Calculated properties

With HSE06 hybrid DFT, we obtain for orthorhombic Cs₂O₅Te₂ (Amm2) a volume per atom of 23.2 Å^3/atom.
Calculations on hexagonal HfPRh₆Si₃ (P-6m2) with r2SCAN meta-GGA yield a volume per atom of 13.9 Å^3/atom.
With r2SCAN meta-GGA, we obtain for rhombohedral magnesium cyanamide (R-3m) a volume per atom of 10.9 Å^3/atom.
Calculations on hexagonal TaTi₂ (P6/mmm) with GGA-PBEsol yield a volume per atom of 16.9 Å^3/atom.
With HSE06 hybrid DFT, we obtain for monoclinic CuO₈W₂Y (P2/c) a volume per atom of 12.4 Å^3/atom. In experiments on it, the volume is 12.21 Å³/atom (diffraction).
Calculations on NaBa2TlPo4 (I-42m) with r2SCAN+rVV10 yield a volume per atom of 36.9 Å^3/atom.
Calculations on Zr5Rh3S (P63/mcm) with r2SCAN meta-GGA yield a volume per atom of 18.4 Å^3/atom.
Calculations on alpha-GaAsO4 (P3121) with HSE06 hybrid DFT yield a volume per atom of 14.3 Å^3/atom. Experiment gives GaAsO4 (P3121) a volume of 13.61 Å³/atom (173 K, diffraction).
Calculations on KAu5 (P6/mmm) with r2SCAN meta-GGA yield a volume per atom of 21.4 Å^3/atom. In experiments on it, the volume is 20.75 Å³/atom (diffraction).
With r2SCAN+rVV10, we obtain for Hf2In3CCl2 (P-3m1) a volume per atom of 21.5 Å^3/atom.
With HSE06 hybrid DFT, we obtain for MgBe(CN2)2 (C222) a volume per atom of 11.6 Å^3/atom.
With r2SCAN meta-GGA, we obtain for CsCl-type CaPd (Pm-3m) a volume per atom of 21.6 Å^3/atom.
Calculations on tetragonal AsMgNi (P4/nmm) with r2SCAN meta-GGA yield a volume per atom of 15.4 Å^3/atom.
Calculations on Ba4Pt3Si (P-6m2) with r2SCAN meta-GGA yield a volume per atom of 36.3 Å^3/atom.
With r2SCAN meta-GGA, we obtain for monoclinic Co₂CsSe₆Ta (Cm) (no spin) a volume per atom of 27.9 Å^3/atom.
With r2SCAN meta-GGA, we obtain for orthorhombic LaMo₂Si₂Tc₂ (Cmmm) a volume per atom of 17.9 Å^3/atom.